DFT results

Calculations on orthorhombic diantimony triselenide with revPBE (remark: it relaxed far from the starting structure; without LO-TO splitting) yield a highest phonon wavenumber at q = 0 (without LO–TO splitting) of 228 cm⁻¹. In experiments on Sb2Se3 (Pnma), the highest zone-centre phonon is 213 cm⁻¹ (at 300 K, by Raman spectroscopy, on a single crystal).
Calculations on 2H-tungsten(IV) selenide with B3LYP (remark: it relaxed far from the starting structure; without LO-TO splitting) yield a highest phonon wavenumber at q = 0 (without LO–TO splitting) of 302 cm⁻¹. In the lab, it shows a highest zone-centre phonon of 310 cm⁻¹ (resonant Raman scattering).
With r2SCANh, we obtain for cubic strontium difluoride (Fm-3m) (remark: without LO-TO splitting) a highest phonon wavenumber at q = 0 (without LO–TO splitting) of 290 cm⁻¹. When it is measured, the highest zone-centre phonon is 383 cm⁻¹ (fluorite, 300 K).
With r2SCAN+D4, we obtain for chalcopyrite CuInS2 (I-42d) (remark: without LO-TO splitting) a highest phonon wavenumber at q = 0 (without LO–TO splitting) of 326 cm⁻¹. In the lab, it shows a highest zone-centre phonon of 328 cm⁻¹ (infrared spectroscopy).
With DFT-PBE, we obtain for cubic potassium metatantalate (Pm-3m) (remark: without LO-TO splitting) a highest phonon wavenumber at q = 0 (without LO–TO splitting) of 503 cm⁻¹. In the lab, it shows a highest zone-centre phonon of 543 cm⁻¹ (powder, 300 K, infrared reflectivity).
Calculations on double perovskite cesium sodium iron chloride (Fm-3m) with r2SCAN+U+rVV10 (remark: without LO-TO splitting) yield a highest phonon wavenumber at q = 0 (without LO–TO splitting) of 297 cm⁻¹. When it is measured, the highest zone-centre phonon is 299.7 cm⁻¹ (single crystal, 110 K, polarised Raman scattering).
Calculations on wulfenite (lead molybdenum oxide) with HSEsol (remark: without LO-TO splitting) yield a highest phonon wavenumber at q = 0 (without LO–TO splitting) of 926 cm⁻¹. In the lab, PbMoO4 (I41/a) shows a highest zone-centre phonon of 876 cm⁻¹ (tetragonal wulfenite, powder, Raman spectroscopy).
With MS2, we obtain for rock-salt SrS (Fm-3m) (remark: without LO-TO splitting) a highest phonon wavenumber at q = 0 (without LO–TO splitting) of 190 cm⁻¹. Experiment gives it a zone-centre TO phonon of 194 cm⁻¹ (NaCl type).
Calculations on monoclinic Mo<sub>2</sub>Bi<sub>2</sub>O<sub>9</sub> (P2<sub>1</sub>/c) with HSE06+D3 (remark: D3 may have made this false; without LO-TO splitting) yield a highest phonon wavenumber at q = 0 (without LO–TO splitting) of 962 cm⁻¹.
Calculations on rock-salt magnesium monoxide with DFT-PBE (remark: without LO-TO splitting) yield a highest phonon wavenumber at q = 0 (without LO–TO splitting) of 365 cm⁻¹. Experiment gives it a highest zone-centre phonon of 396 cm⁻¹ (rocksalt, single crystal, 300 K, infrared spectroscopic ellipsometry).
Calculations on orthorhombic yttrium barium cuprate with PBEsol, harmonic, on the crystal relaxed again in that (remark: without LO-TO splitting) yield a highest phonon wavenumber at q = 0 (without LO–TO splitting) of 580 cm⁻¹.
With HSEsol, we obtain for rock-salt columbium carbide (Fm-3m) (remark: without LO-TO splitting) a highest phonon wavenumber at q = 0 (without LO–TO splitting) of 562 cm⁻¹. Experimentally, it has a zone-centre TO phonon of 17 THz, or 567 cm⁻¹ (zone-centre optical mode, TO and LO not distinguished).
With PET-MAD, harmonic, on a structure that the potential relaxed and DFT didn't, we obtain for tarapacaite (dipotassium chromate) (remark: without LO-TO splitting) a highest phonon wavenumber at q = 0 (without LO–TO splitting) of 958 cm⁻¹.
Calculations on hexagonal Ti<sub>3</sub>GeC<sub>2</sub> (P6<sub>3</sub>/mmc) with DFT-PBE (remark: without LO-TO splitting) yield a highest phonon wavenumber at q = 0 (without LO–TO splitting) of 658 cm⁻¹. As measured, it has a highest zone-centre phonon of 664 cm⁻¹ (highest Raman-active mode, A1g, Raman spectroscopy).
With PBEsol, harmonic, on the crystal relaxed again in that, we obtain for tetragonal erbium(III) phosphate (I4<sub>1</sub>/amd) (remark: without LO-TO splitting) a highest phonon wavenumber at q = 0 (without LO–TO splitting) of 1045 cm⁻¹. When it is measured, the highest zone-centre phonon is 1058 cm⁻¹ (295 K, micro-Raman).
With B3LYP, we obtain for tetragonal manganomanganic oxide (I4<sub>1</sub>/amd) (remark: without LO-TO splitting) a highest phonon wavenumber at q = 0 (without LO–TO splitting) of 658 cm⁻¹. As measured, it has a highest zone-centre phonon of 660 cm⁻¹ (tetragonal spinel, single crystal, 300 K, Raman scattering).
With optB88-vdW, we obtain for cubic mercury(II) telluride (F-43m) (remark: without LO-TO splitting) a highest phonon wavenumber at q = 0 (without LO–TO splitting) of 100 cm⁻¹. In experiments on HgTe (zinc blende, F-43m), the highest zone-centre phonon is 116 cm⁻¹ (film, 1.5 K, resonant Raman scattering).
With revPBE+D3, we obtain for magnesium aluminium oxide spinel (Fd-3m) (remark: without LO-TO splitting) a highest phonon wavenumber at q = 0 (without LO–TO splitting) of 758 cm⁻¹. Experimentally, it has a highest zone-centre phonon of 782 cm⁻¹ (cubic spinel, single crystal, Raman spectroscopy).
Calculations on rock-salt CaO (Fm-3m) with B3LYP (remark: without LO-TO splitting) yield a highest phonon wavenumber at q = 0 (without LO–TO splitting) of 268 cm⁻¹. Experimentally, it has a highest zone-centre phonon of 311 cm⁻¹.
Calculations on NdGaO3 (Pnma) with DFT-HSE06 (remark: without LO-TO splitting) yield a highest phonon wavenumber at q = 0 (without LO–TO splitting) of 697 cm⁻¹.
With DFT-r2SCAN, we obtain for AlNb<sub>2</sub>C MAX phase (remark: without LO-TO splitting) a highest phonon wavenumber at q = 0 (without LO–TO splitting) of 634 cm⁻¹.
With PBE+D3, we obtain for hexagonal magnesium diboride (remark: without LO-TO splitting) a highest phonon wavenumber at q = 0 (without LO–TO splitting) of 700 cm⁻¹.
With rev-vdW-DF2, we obtain for AlTi4N3 (P63/mmc) (remark: without LO-TO splitting) a highest phonon wavenumber at q = 0 (without LO–TO splitting) of 611 cm⁻¹. In experiments on it, the highest zone-centre phonon is 596 cm⁻¹ (highest Raman-active mode, E1g, Raman spectroscopy).
With BEEF-vdW, we obtain for arcanite (dipotassium sulfate) (remark: without LO-TO splitting) a highest phonon wavenumber at q = 0 (without LO–TO splitting) of 1115 cm⁻¹. In the lab, K2SO4 (Pnma) shows a highest zone-centre phonon of 1146 cm⁻¹ (powder, Raman).
Calculations on zinc-blende ZnSe with BLYP (remark: without LO-TO splitting) yield a highest phonon wavenumber at q = 0 (without LO–TO splitting) of 179 cm⁻¹. As measured, it has a highest zone-centre phonon of 205 cm⁻¹ (zinc blende, powder, 300 K, Raman scattering).
Calculations on Ti2AlC MAX phase (P63/mmc) with HSE06+D3 (remark: without LO-TO splitting) yield a highest phonon wavenumber at q = 0 (without LO–TO splitting) of 698 cm⁻¹.
With r2SCAN+rVV10, harmonic, we obtain for orthorhombic tungsten(IV) telluride (remark: without LO-TO splitting) a highest phonon wavenumber at q = 0 (without LO–TO splitting) of 240 cm⁻¹.
With PBE0, we obtain for BiTeI (P3m1) (remark: without LO-TO splitting) a highest phonon wavenumber at q = 0 (without LO–TO splitting) of 154 cm⁻¹. When it is measured, the highest zone-centre phonon is 150 cm⁻¹ (trigonal layered ambient-pressure phase, single crystal, polarised Raman spectroscopy).
With r2SCANh, we obtain for rock-salt calcium monosulfide (remark: without LO-TO splitting) a highest phonon wavenumber at q = 0 (without LO–TO splitting) of 230 cm⁻¹. As measured, it has a highest zone-centre phonon of 232 cm⁻¹ (infrared spectroscopy).
Calculations on zinc-blende mercury(II) selenide with DFT-r2SCAN (remark: without LO-TO splitting) yield a highest phonon wavenumber at q = 0 (without LO–TO splitting) of 115 cm⁻¹. In experiments on HgSe (F-43m), the highest zone-centre phonon is 133 cm⁻¹ (90 K, Raman scattering).
Calculations on 1T-ZrSe2 (P-3m1) with RPBE (remark: it relaxed far from the starting structure; without LO-TO splitting) yield a highest phonon wavenumber at q = 0 (without LO–TO splitting) of 239 cm⁻¹.
Calculations on B2 thallium monobromide with DFT-PBEsol (remark: without LO-TO splitting) yield a highest phonon wavenumber at q = 0 (without LO–TO splitting) of 38 cm⁻¹. Measurements on it find a zone-centre TO phonon of 43 cm⁻¹ (infrared reflectivity oscillator fit).